How well do first-principles methods describe C12H10Ho2O16 (P-1)?

Volume. Calculations give 9.73 Å³/atom with r²SCAN+rVV10. Experiment gives 10.17 Å³/atom (293 K, diffraction).